Calculated properties

Q: What does HSE06@PBE give for Al3PAs2 (Imm2)?
A: The computed energy gap is 2.10 eV.

Task: estimate the r2SCAN0 result for ordered Ga0.25Al0.75N (Cm).
Answer: computed energy gap 5.97 eV
In experiments on Ga0.25Al0.75N (alloy, wurtzite, P63mc), the band gap is 5.25 eV (film, 300 K, deep-UV photoluminescence).

Task: estimate the DFT (LDA) result for wurtzite mercury(II) selenide.
Answer: computed energy gap 0.00 eV
In experiments on HgSe (F-43m), the band gap is 0.0 eV (zero-gap material).

Q: What does DFT-HSE06 give for a (0001) slab of 4H-germanium (6.7 Å film, hydrogen-capped)?
A: The computed energy gap is 1.29 eV.

Q: What does PW91 give for a (11-20) slab of wurtzite copper monochloride (P63mc) (3.8 Å film)?
A: The computed energy gap is 2.02 eV.
Measurements on bulk CuCl (F-43m) find a band gap of 3.4 eV.

Task: estimate the DFT-PBE result for a (100) slab of TiFe3Co2 (Cmmm) (4.0 Å film) (remark: doubtful).
Answer: computed energy gap 0.00 eV

Task: estimate the DFT-PBEsol result for Al2AsSb (R3m).
Answer: computed energy gap 0.32 eV

Q: What does HSE06@PBE give for a (100) slab of ordered In0.5Ga0.5S (Pmn21) (7.5 Å film)?
A: The computed energy gap is 2.13 eV.

Task: estimate the PBE0+D4 result for indium gallium zinc oxide (InGaZnO4) (R3m).
Answer: computed energy gap 3.48 eV
Measurements on InGaZnO4 (R-3m) find a band gap of 3.27 eV (powder, optical gap).

Task: estimate the HSE06@PBE result for ordered Al0.75Ga0.25Te0.25Se0.375S0.375 (P3m1).
Answer: computed energy gap 1.40 eV

Q: What does LDA (VWN) give for a sheet of rhombohedral Bi2Se3 (R-3m) (2 layers)?
A: The computed energy gap is 0.41 eV.
In the lab, Bi2Se3 (tetradymite-type layered, R-3m) shows an optical gap of 0.63 eV (few layers, film, 3 layers, optical absorption).

Q: What does rSCAN give for rutile titanium(IV) oxide (P42/mnm)?
A: The computed energy gap is 2.23 eV.
In experiments on TiO2 (P42/mnm), the band gap is 3.0 eV (rutile, direct).

Q: What does TPSS give for zinc-blende ZnS (F-43m)?
A: The computed energy gap is 2.22 eV.
Measurements on it find a band gap of 3.66 eV (zincblende, 300 K, direct).

Q: What does DFT (LDA) give for HfTiO4 (P21212)?
A: The computed energy gap is 2.70 eV.
Experiment gives HfTiO4 (orthorhombic, Pbcn) an optical gap of 3.42 eV (film, annealed, indirect allowed transition, XPS Hf:Ti 0.38:0.62, optical absorption).

Q: What does DFT-PBEsol give for HfTiSnSiO8 (I-4m2)?
A: The computed energy gap is 2.65 eV.

Q: What does DFT-HSE06 give for α-divanadium pentoxide?
A: The computed energy gap is 3.32 eV.
Experiment gives V2O5 (Pmmn) an optical gap of 2.31 eV (powder, diffuse reflectance).

Q: What does DFT-r2SCAN give for a film, in (110) orientation, of cesium hexachlorotungstate(IV) (Cs2WCl6) (about 7 Å thick, with F for the outermost Cl)?
A: The computed energy gap is 0.00 eV.

Task: estimate the DFT-HSE06 result for a (110) slab of Ba2Te3 (I41md) (7.0 Å film).
Answer: computed energy gap 1.38 eV

Task: estimate the DFT-PBE result for a (001) slab of Ti5Te4 (I4/m) (3.7 Å film) (remark: doubtful: the gap is so narrow that the bands may be crossed or inverted).
Answer: computed energy gap 0.12 eV

Q: What does DFT (LDA) give for a film, in (001) orientation, of tantalum(IV) carbide (TaC) (about 9 Å thick, with Ti for the outermost Ta)?
A: The computed energy gap is 0.00 eV.

Q: What does DFT-PBEsol give for ordered Cd0.6Zn0.4S0.6Se0.4 (R3m)?
A: The computed energy gap is 0.67 eV.

Q: What does DFT-PBEsol give for ordered Al0.75Ga0.25Sb0.75As0.25 (R3m)?
A: The computed energy gap is 0.28 eV.

Task: estimate the DFT-r2SCAN result for CoNiPd2Si8 (Pmmm).
Answer: computed energy gap 0.00 eV

Task: estimate the HSEsol result for ScHO2 (Cmc21).
Answer: computed energy gap 6.22 eV

Task: estimate the DFT-PBEsol result for a (100) slab of VMoNi4 (C2/m) (8.4 Å film).
Answer: computed energy gap 0.00 eV

Q: What does HSE06@PBE give for a two-dimensional (2D) nanosheet of AgBP2S6 (C2) (1 layer)?
A: The computed energy gap is 2.29 eV.

Task: estimate the DFT (LDA) result for the (10-10) surface of wurtzite ZnSe (P63mc) (14.0 Å film).
Answer: computed energy gap 1.45 eV
In the lab, bulk ZnSe (wurtzite, P63mc) shows a band gap of 2.8 eV (0 K, direct).

Task: estimate the HSE06@PBE result for diamond cubic elemental silicon (Fd-3m).
Answer: computed energy gap 1.15 eV
In the lab, it shows a band gap of 1.12 eV (diamond structure).

Task: estimate the DFT-PBE result for NaLi2Rh3O6 (C2/m).
Answer: computed energy gap 1.24 eV

Q: What does RPBE give for monoclinic zirconium(IV) oxide?
A: The computed energy gap is 3.60 eV.
When it is measured, the band gap is 5.5 eV.

Q: What does HSE06@PBE give for 1T-HfSe2 (P-3m1)?
A: The computed energy gap is 1.26 eV.
Measurements on HfSe2 (P-3m1) find a band gap of 1.13 eV (n-type).

Q: What does r2SCANh give for Na2TaNbO6 (R3)?
A: The computed energy gap is 5.52 eV.